Calculated properties

Task: estimate the r2SCAN+rVV10 result for lead hafnium oxide (PbHfO3) (I4/m).
Answer: mean electron mass 0.39 m_e

Q: What does PBE give for calcium manganese vanadium oxide (Ca2MnVO6) (P4/mmm)?
A: The net moment is 0.3 μB/atom.

Q: What does r2SCAN give for YZr intermetallic (P-6m2)?
A: The volume is 28 Å³/atom.

Q: What does revPBE give for MnAuSb (F-43m) (remark: not the ground state)?
A: The density of states within about 0.2 eV of the Fermi level is 0.426 states/eV per atom, the mean Fermi velocity is 4.576 10⁵ m/s, the spin polarisation near the Fermi level is -30.92 % and the largest spin moment on one atom is 4.294 μB.
Experimentally, it has an ordered moment of 4.2 μB (for Mn).

Task: estimate the PBE result for ordered Hf0.5Zr0.5S2 (P2/m) (biaxially strained by +1% in the (100) plane).
Answer: calculated band gap 0.8 eV

Q: What does PBEsol give for TiMoN2 (Pmm2)?
A: The density of states within about 0.2 eV of the Fermi level is 0.082 states/eV per atom, the shear modulus (Hill average) is 248.0 GPa, the Young's modulus (Hill average) is 598.4 GPa, the Poisson's ratio (Hill average) is 0.206, the longitudinal speed of sound in a polycrystal is 9.503 km/s and the transverse speed of sound in a polycrystal is 5.780 km/s.

Task: estimate the EAM (force field) result for Au4Ag intermetallic (C2/m).
Answer: lowest optical phonon at the zone centre (negative if imaginary) 59.10 cm⁻¹

Task: estimate the r2SCAN+D3(BJ) result for BaNaP6 (Cm).
Answer: density of states within about 0.2 eV of the Fermi level 0.181 states/eV per atom